First-principles data

At the r2SCAN level, Cr2BiAgO8 (I-4, #82) shows a formation energy per atom of -1.5 eV per atom.
According to r2SCAN, Ir2Y3Ge3 (Cmcm, #63) has a formation energy per atom of -1.0 eV per atom.
At the r2SCAN level, BeCuCs2F6 (P-1, #2) shows a formation energy per atom of -2.9 eV per atom.
According to r²SCAN0, Be2CaO3 (Cmc2_1, #36) has a formation energy per atom of -3.0 eV per atom.
Experiment gives TiHfO4 (orthorhombic alpha-PbO2 type, disordered, Pbcn) a formation enthalpy of -2034 kJ/mol (powder, 298 K, oxide-melt solution calorimetry with tabulated oxide enthalpies). According to PBE, TiHfO4 (P2/c, #13) has a formation energy per atom of -3.2 eV per atom.
At the r²SCAN+U level, NaBiNi2O6 (P312) shows a formation energy per atom of -1.1 eV per atom.
As measured, USiO4 (I41/amd) has a formation enthalpy of -1970 kJ/mol (powder, 298 K, oxide melt solution calorimetry). At the r²SCAN+U level, coffinite (USiO4) shows a formation energy per atom of -3.4 eV per atom.
According to r2SCAN, CuGaSnS4 (I-4) has a formation energy per atom of -0.6 eV per atom.
According to PBE, MnAg2O3 (C2/m, #12) has a formation energy per atom of -0.8 eV per atom.
According to r2SCAN, Ni16Ta6Si7 G phase has a formation energy per atom of -0.6 eV per atom.
At the PBE level, BaCuScSe3 (Cmcm) shows a formation energy per atom of -1.5 eV per atom.
At the r²SCAN+rVV10 level, CdSrSb2 (Pnma, #62) shows a formation energy per atom of -0.7 eV per atom.
According to PBE, SnIrSr (P4/nmm, #129) has a formation energy per atom of -0.5 eV per atom.
According to r2SCAN, KSi2O4Cl (R-3m) has a formation energy per atom of -2.8 eV per atom.
At the r2SCAN level, full-Heusler CrRu2Ge (spin polarisation off) shows a formation energy per atom of 0.0 eV per atom.
At the r2SCAN level, ScAgSn2 (P4/mmm) shows a formation energy per atom of -0.3 eV per atom.
According to r2SCAN, TcY2O5 (C2/m, #12) has a formation energy per atom of -3.1 eV per atom.
According to PBE, orthorhombic Cu2BaS2 has a formation energy per atom of -1.0 eV per atom.
At the HSE06 level, Lu2NCl3 (P2_1/m, #11) shows a formation energy per atom of -2.2 eV per atom.
According to r2SCAN, CoBiBa2O6 (C2/m, #12) has a formation energy per atom of -1.9 eV per atom.
At the r2SCAN level, GdLa3O6 (P3m1, #156) shows a formation energy per atom of -3.7 eV per atom.
At the r²SCAN+rVV10 level, TiKF4 (P4/mmm, #123) shows a formation energy per atom of -3.5 eV per atom.
According to r²SCAN+rVV10, Mn4LiP3 (I-4m2, #119) has a formation energy per atom of -0.6 eV per atom.
According to r2SCAN, Ba3RhPt2As3 (P-62m) has a formation energy per atom of -1.0 eV per atom.